r²SCAN run on SrCu2Si2 (space group I4/mmm) finished: volume per atom = 17.2 Å3/atom [experimental value: volume 17.64 Å³/atom (diffraction)]